At the HSE06+D3(BJ) level, orthorhombic SiO2 (Ibam) (at 6 GPa) (remark: without LO-TO splitting) shows a highest-frequency Γ mode without LO–TO splitting of 1085 cm-1. In the lab, SiO2 (rutile (stishovite), P42/mnm) at ambient pressure shows a highest zone-centre phonon of 967 cm⁻¹ (Raman scattering).

According to PET-OMat-S (machine-learned potential), BaMgO2 (P4/nmm) (remark: doubtful: the cell is unstable against strain in DFT) has a C11 of 91.92 GPa, a C12 of 161.3 GPa, a C13 of 41.21 GPa, a C33 of 155.9 GPa and a C44 of 38.71 GPa.

According to OFR2, tetragonal Zr4MoAl3 (I4/mmm) has a calculated electronic band gap of 0.00 eV.

At the DFT-HSE06 level, scheelite-type ZrGeO4 shows a calculated smallest valence-to-conduction band gap at the same k-point of 5.973 eV.

At the rigid-ion Morse (force field) level, monoclinic MgGeO3 (C2/m) shows a volume of 11.1 Å3/atom. Measurements on MgGeO3 (C2/c) find a volume of 10.88 Å³/atom (293 K, diffraction).

According to DFT-HSE06, cubic Sc3YO (Pm-3m) (at 0.5 GPa) has a volume of 20.1 Å3/atom.

At the DFT-HSE06 level, tetragonal Tl2MgSiS4 (I-42m) shows a calculated electronic band gap of 1.46 eV.

At the DFT-PBEsol level, monoclinic GaBP2 (Cm) shows an empirical Vickers hardness estimate of 12.41 GPa, a v_L (polycrystal) of 7.660 km s⁻¹, a shear sound speed (polycrystalline) of 4.634 km s⁻¹ and a θ_D^el of 612.2 K.

At the r2SCAN+SOC level, cubic NbIrCu4 (F-43m) (remark: doubtful: the average over energy may be far from the value at the Fermi level itself, and can even change the other way) shows a DOS near E_F (about ±0.2 eV) of 0.202 states/eV per atom.

At the WC level, Hf2ZrTi3N6 (C2/m) shows a DOS near E_F (about ±0.4 eV) of 0.394 states/eV per atom.

At the r2SCAN+D4 level, monoclinic Sr2ThAg2S5 (C2/m) shows an enthalpy of formation of -1.76 eV/atom.

At the PET-OMAD-S (machine-learned potential) level, monoclinic P2Se3 (P21/m) shows a G_VRH of 14.62 GPa, a VRH Young's modulus of 34.80 GPa, a Poisson's ratio (Hill) of 0.190, a v_L (polycrystal) of 2.865 km s⁻¹, a shear sound speed (polycrystalline) of 1.772 km s⁻¹ and a θ_D^el of 209.8 K.

According to OFR2, hexagonal Ti2CuPtGa2 (P-6m2) has a DOS near E_F (about ±0.2 eV) of 0.782 states/eV per atom.

According to PET-MAD-S 1.6 (machine-learned potential), tetragonal RuPb2 (I4/mcm) (at 4.5 GPa) has a lowest zone-centre optic mode frequency (negative when imaginary) of 61.48 cm-1.

At the DD-r2SCANH level, rhombohedral Ga4Al3PAs6 (R3m) (ε = +3% along [0001], all other strain components zero) shows a calculated smallest valence-to-conduction band gap at the same k-point of 1.623 eV.

According to r2SCAN+rVV10, monoclinic InGa3AlAs2Sb3 (Cm) has a harmonic mean of the directional hole effective masses of 0.098 m_e and an alloy formation enthalpy from the Cm parent compounds Ga4AlAs2Sb3 and In4AlAs2Sb3 of 12.66 meV/atom.